## Sc-Ni-Ga compound ScNiGa2 [Cmcm]
r2SCAN results
cell volume per atom: 15.3 Å3/atom
experimental value: volume 15.59 Å³/atom (diffraction)

## Pt-Au-Zn compound Pt4AuZn [Cmmm], (131) facet
r2SCAN results
adsorption energy of intact CH4 (r²SCAN): -0.09 eV

## Lu3S4 (lutetium sulfide) [I4/mmm]
r2SCAN results
net spin moment: 0.00 Bohr magnetons per atom

## ZnZr6N3 [P21/m]
r2SCAN results
mass per unit volume: 6.80 g/cm3
energy relative to competing phases: 75 meV per atom
cohesive energy per atom: 6.23 eV atom⁻¹
electronic density of states at the Fermi level N(E_F): 0.44 per eV per atom

## ZrMoO5 (zirconium molybdenum oxide) [C2/c]
r2SCAN results
bulk modulus: 37 GPa

## Nd2HgO4 [C2/m]
HSE06 results
remark: 4f levels left out
computed minimum direct energy gap: 3.85 eV
computed band gap including spin-orbit coupling: 3.76 eV

## Ba24Sr11AlO36 (barium strontium aluminum oxide) [Pm]
r2SCAN0 results
mass per unit volume: 5.70 g/cm3
energy relative to competing phases: 58 meV per atom

## C1 N5 Zr6 [C2/m]
r2SCAN results
formation energy: -1.81 eV atom⁻¹

## Ca2Pd3AuSi4 (calcium palladium gold silicide) [P-4m2]
r2SCAN results
formation energy: -0.74 eV atom⁻¹

## TlBi2O6 [P42/mnm], (103) surface
r2SCAN results
E_surf: 0.89 J/m^2

## Pb1 Se3 Te1 [Pnma]
r2SCAN+rVV10 results
formation energy: -0.27 eV atom⁻¹

## Li-Zr-In compound LiZr3In4 [P4/mmm]
r2SCAN+rVV10 results
net spin moment: 0.00 Bohr magnetons per atom

## SnTa2O6 [C2/c]
G0W0 with the Bethe-Salpeter equation (from r2SCAN) results
computed optical energy gap from BSE on top of G0W0: 3.44 eV
lowest direct exciton energy (G0W0+BSE): 3.47 eV
computed electron–hole binding energy counted in the optical gap E_opt: 0.32 eV

## RbNdO2 (rubidium neodymium oxide) [R-3m]
r2SCAN results
mass per unit volume: 5.75 g/cm3
energy relative to competing phases: -109 meV per atom

## tetragonal Rh2MnSb
r2SCAN results
cell volume per atom: 15.3 Å3/atom

## Mg2AsN3 [Cmc21]
derived from HSE06, and from the study of self-trapping (r2SCAN, with the carrier's self-interaction removed), with any spin-orbit correction results
computed conduction band minimum relative to the small hole polaron level, with any spin-orbit correction to E_g: 3.26 eV

## Ge4 S3 Te1 [Pmn2_1]
r2SCAN+rVV10 results
mass per unit volume: 4.66 g/cm3
energy relative to competing phases: 122 meV per atom
cohesive energy per atom: 3.60 eV atom⁻¹

## La3BiO6 (lanthanum bismuth oxide) [P2_1/m]
r2SCAN results
formation energy: -3.07 eV atom⁻¹

## AgCdInPo3 [Cm]
r2SCAN+rVV10 results
bulk modulus: 38 GPa

## W-Os-Al compound W2OsAl2 [I4/mmm]
r2SCAN results
cell volume per atom: 14.8 Å3/atom

## Th4Ru7Sb6 (thorium ruthenium antimonide) [Im-3m]
r2SCAN+rVV10 results
formation energy: -0.68 eV atom⁻¹

## Sc2 Se1 Si1 [Cmcm]
HSE06 results
cell volume per atom: 19.0 Å3/atom

## rock-salt MgSe [Fm-3m], Li on the Mg site
r2SCAN, against HSE06's band edges results
energy separation between the deepest defect level and the nearest band edge: 0.22 eV
acceptor level above the VBM: 0.22 eV

## In1 Sb2 Se3 [P-3m1]
r2SCAN+rVV10 results
formation energy: -0.38 eV atom⁻¹

## Sc17TiB36 (scandium titanium boride) [R-3m]
r2SCAN results
formation energy: -0.91 eV atom⁻¹

## cinnabar (HgS)
r2SCAN+D4 results
shear modulus: 13 GPa
elastic modulus (E): 33 GPa

## NbFeSi2 (niobium iron silicide) [Pbam], dilute solid solution of germanium
r2SCAN results
solution enthalpy ΔH_sol of germanium: 0.33 eV
solution energy of Ge referenced to its chemical potential at saturation: 0.33 eV
Ge solute misfit volume ΔV: 3.0 Å³

## NaBa8Zn7As8F8 [I-4m2]
r2SCANh results
cell volume per atom: 21.8 Å3/atom

## Co1 Ge15 Se8 Te8 [P1]
r2SCAN results
bulk modulus: 28 GPa

## Ba1 Cd1 Mg28 O32 Zn2 [I4/mmm]
r2SCANh results
formation energy: -2.73 eV atom⁻¹

## Th-Pd-Cu compound Th3Pd2Cu [P2_1/m]
r2SCAN results
shear modulus: 21 GPa
elastic modulus (E): 60 GPa

## double perovskite Sr2ErTaO6
r2SCAN results
cell volume per atom: 13.9 Å3/atom